- TiCoSi (space group P4/nmm): DFT-PBEsol density of states within about 0.4 eV of the Fermi level 0.742 states/eV per atom, highest zone-centre vibration of the computed cell 429.3 cm⁻¹
- cubic Cu₃AsS₄ (space group P4̄3m, No. 215): rMS-RPBEl volume 19 Å³/atom; vs lab value: Cu3AsS4 (Pmn21): volume = 18.37 Å³/atom (diffraction)